At the PET-OMat-S (machine-learned potential) level, YScAlN3 (Imm2) (-3% biaxial strain in the (010) plane) shows an E_strained − E_unstrained of 28.95 meV/atom and an average in-plane stress (tensile positive) of -14.17 GPa.
According to PBEsol, NbMoAl₁₀ (R3̄, No. 148) (under uniaxial strain of -1% in the [0001] direction) has an average volume per atom of 15.5 Å^3/atom.
Measurements on MoSO6 (C2/c) at ambient pressure find a volume of 14.08 Å³/atom (153 K, diffraction). At the LDA level, MoSO₆ (Pmn2₁, No. 31) (at 1.5 gigapascals) shows an average volume per atom of 12.1 Å^3/atom.
According to PBEsol, GeSiO4 (P2) (-1.5% uniaxial strain along [001]) has a calculated Eg^dir of 4.242 eV.